compound & symmetry & case & functional & remark & result & experimental value \\
\hline
tetragonal NiCuAl2(110) slab & P4/mmm, no. 123 & 6.2 Å film & revPBE & doubtful: it includes the strain energy of another functional's geometry & surface energy γ 1.15 J/m2 & - \\
merenskyite (PdTe2) & - & (11-20) slab, 10.1 Å film & GGA-PBE & - & workfunction 4.70 eV & - \\
rhombohedral AgCu3O2(0001) slab & R-3m, no. 166 & 9.2 Å film & PBEsol+U+D3 & - & electron affinity (EA) 4.47 eV & - \\
monoclinic TiMo5(100) slab & P2/m, no. 10 & 11.0 Å film & GGA-PBE & - & DOS near E_F (about ±0.2 eV) 0.927 states/eV per atom & - \\
3R-WS2 & R3m & - & r2SCAN+D3(BJ) & - & atomic volume 18.0 Å3/atom & volume 17.74 Å³/atom (diffraction) \\
trigonal GaAlNP(11-20) slab & P3m1, no. 156 & 3.5 Å film & GGA-PBEsol & - & calculated band-gap energy 2.36 eV & - \\
MgFeF4 & - & (100) slab, about 10 Å thick ({110} on the underlying tetragonal axes), with H for the outermost F & GGA-PBEsol & - & workfunction 4.84 eV & - \\
rhombohedral ordered Mg0.2Zn0.8S0.2Se0.8 & R3m, no. 160 & - & BLYP & doubtful: it includes the strain energy of another functional's geometry & ΔE_f -0.93 eV atom⁻¹ & - \\
B20 RuGe(001) slab & - & 4.8 Å film & GGA-PBEsol & - & workfunction 4.80 eV & - \\
monoclinic Ti2PtNiSi2(010) slab & P21/m, no. 11 & 3.7 Å film & GGA-PBEsol & - & workfunction 4.58 eV & - \\
monoclinic NiCu6(100) slab & C2/m, no. 12 & 12.6 Å film & EAM (force field) & - & surface energy γ 2.22 J/m2 & - \\
orthorhombic PtNiSi2(010) slab & Pmc21, no. 26 & 17.3 Å film & r2SCAN+SOC & - & DOS near E_F (about ±0.2 eV) 0.394 states/eV per atom & - \\
trigonal Li2SnN2(10-11) slab & P-3m1, no. 164 & 10.1 Å film & PBE0@PBE & - & calculated min. direct gap 2.943 eV & - \\
tetragonal ZrAl3 & - & neutral Al on the Zr site (Al_Zr), 40-atom cell & r²SCAN & - & average displacement of first-nearest-neighbor atoms away from the defect site -0.031 angstrom; displacement d_max of the most displaced host atom 0.077 angstrom & - \\
rhombohedral FeF3 & - & - & r²SCAN & not the ground state & unit cell dimension a 5.022 angstrom; unit cell dimension c 13.46 angstrom & a = 5.203 Å (295 K, time-of-flight neutron powder diffraction) \\
trigonal ordered W0.5Mo0.5Se0.5S1.5 & P3m1, no. 156 & - & PBE+D3(BJ) & - & Hill shear modulus 46.63 GPa; Young's modulus (Voigt–Reuss–Hill average) 112.1 GPa; WMoSe4–WMoS4 mixing energy (P-6m2 endmembers as reference) -1.827 meV atom⁻¹; Poisson's ratio (Hill) 0.202 & - \\
rock-salt TiN(001) slab & - & 14.7 Å film & r²SCAN & - & surface energy γ 1.53 J/m2 & - \\
MoS2 & - & Sb incorporated on the S sublattice (Sb_S) in a sheet, 4.17% Sb & HSE03 & - & total magnetic moment per cell 1 Bohr magnetons; highest spin moment of any atom 0.163 Bohr magnetons & - \\
α-quartz SiO2 & - & - & GGA-PBEsol & - & atomic volume 12.9 Å3/atom & volume 12.57 Å³/atom (diffraction) \\
orthorhombic Ru2Si(001) slab & Pnma, no. 62 & 14.8 Å film & optB86b-vdW & - & DOS near E_F (about ±0.2 eV) 0.844 states/eV per atom & - \\
KSbS2 & C2/c & - & HSE & - & calculated band-gap energy 2.18 eV & band gap 1.67 eV (polycrystal, 300 K, database entry flagged as not calculated) \\
ferroelectric NaNO2(110) slab & - & 6.1 Å film & r²SCAN & - & mean NN distance 1.539 angstrom; slab thickness d between the centres of the outermost atoms 3.944 angstrom; separation of the closest pair of atoms 1.256 angstrom & - \\
orthorhombic Ga2AlAs2Sb(100) slab & Pmn21, no. 31 & 4.1 Å film & DFT-LDA & - & electron affinity (EA) 3.85 eV & - \\
triclinic ordered Cd0.75Zn0.25S & P1, no. 1 & neutral Li at an interstitial site (Li_i), 32-atom cell, from the pure elements & GGA-PBE & doubtful: it includes the strain energy of another functional's geometry & formation energy 0.39 eV & - \\